Task: estimate the G0W0@r2SCAN result for Nd10OSe14 (space group I41/acd) (on the r2SCAN+rVV10 structure) (remark: 4f levels left out).
Answer: computed direct band gap 2.66 eV

Task: estimate the evGW0 result for B1 LiBr (geometry optimized with r2SCAN).
Answer: computed direct band gap 8.03 eV
Experimentally, it has a band gap of 7.6 eV (NaCl structure).

Task: estimate the QSGW with the vertex result for Li(H2SeO3)(HSeO3) (space group No. 7) (geometry optimized with r2SCAN).
Answer: computed direct band gap 8.09 eV
Experiment gives it an optical gap of 4.9 eV (single crystal, 298 K, approximate value, optical absorption edge).

Q: What does PBEsol-1/2 give for BiSeI (space group No. 62) (r2SCAN+rVV10 optimized structure)?
A: The computed direct band gap is 2.63 eV.
When BiSeI (Pnma) is measured, the smallest direct gap is 1.39 eV (film, room-temperature photoluminescence peak).

Task: estimate the rVV10 result for antifluorite Li2O.
Answer: computed direct band gap 5.26 eV

Task: estimate the hybrid DFT (HSE06) result for olivine Tm2ZnS4 (remark: 4f levels left out).
Answer: computed direct band gap 3.38 eV
Experimentally, Tm2ZnS4 (Pnma) has a band gap of 3.6 eV (olivine type).

Task: estimate the r2SCAN0 result for Sm2Ti2O5S2 (space group No. 139) (geometry optimized with r2SCAN) (remark: 4f levels left out).
Answer: computed direct band gap 2.92 eV
Measurements on it find a band gap of 2.1 eV.

Task: estimate the r2SCAN-L result for WCl6 (space group R-3).
Answer: computed direct band gap 1.88 eV

Task: estimate the hybrid DFT (HSE06) result for beta-GeS2 (space group No. 14) (r2SCAN+rVV10 optimized structure) (remark: it relaxed far from the starting structure).
Answer: computed direct band gap 3.47 eV

Q: What does revPBE+D3 give for CoGa2O4 (space group No. 74) (remark: D3 may have made this false)?
A: The computed direct band gap is 0.18 eV.

Q: What does LAK give for zircon-type YAsO4 (space group No. 141)?
A: The computed direct band gap is 4.87 eV.

Task: estimate the r2SCAN0 result for bytízite (Cu3SbSe3).
Answer: computed direct band gap 2.60 eV